DFT results

Formula	Symmetry	System	Method	Remark	Highest Γ-point phonon frequency [1/cm]	experiment
CsBr<sub>2</sub>F	P4/mmm	-	revTPSS	without LO-TO splitting	268	-
WS<sub>2</sub> (tungsten disulphide)	-	2D sheet	optB88-vdW	without LO-TO splitting	425	-
WNb2	P-3m1	+1% biaxial strain in the (0001) plane	r²SCAN	without LO-TO splitting	215	-
YAgCs<sub>2</sub>I<sub>6</sub>	P4/mmm	-	PET-OMAD-S (machine-learned potential)	without LO-TO splitting	171	-
IrRu<sub>11</sub>	Pmm2	-	SevenNet-l3i5 (machine-learned potential)	without LO-TO splitting	233	-
In<sub>3</sub>As<sub>2</sub>Sb	P3m1	-	PET-MAD-S 1.6 (machine-learned potential)	without LO-TO splitting	211	-
Sb<sub>2</sub>Se<sub>2</sub>Te	R-3m	under biaxial strain of +1% in the (0001) plane	PET-OMat-S+D3(BJ) (machine-learned potential)	without LO-TO splitting	174	-
Au<sub>4</sub>LaCsO<sub>8</sub>	I-4	-	MACE-MPA-0+D3(BJ) (machine-learned potential)	without LO-TO splitting	609	-
Mg5Cd3S8	P222	-	PET-MAD-S 1.6 (machine-learned potential)	without LO-TO splitting	386	-
Cu<sub>3</sub>MgO<sub>4</sub>	P3m1	-	PBEsol	without LO-TO splitting	581	-
LiCaAlAs2	Pmmm	-	PET-OMat-S (machine-learned potential)	without LO-TO splitting	377	-
NaNbCl6	-	sheet, +3% biaxial strain in its plane	PBEsol	without LO-TO splitting	407	-
2H-silicon carbide	-	under biaxial strain of +1.2% in the (10-10) plane	AM05	without LO-TO splitting	810	unstrained SiC (3-layer polytype, F-43m): highest zone-centre phonon = 795 cm⁻¹ (Raman)
GaAlSb2	P3m1	-	PBE	without LO-TO splitting	306	-
TiPbLa<sub>2</sub>O<sub>6</sub>	R-3	-	MACE-MPA-0+D3(BJ) (machine-learned potential)	without LO-TO splitting	631	-
AuSbP<sub>2</sub>O<sub>7</sub>	C2	-	MACE-MPA-0 (machine-learned potential)	without LO-TO splitting	1067	-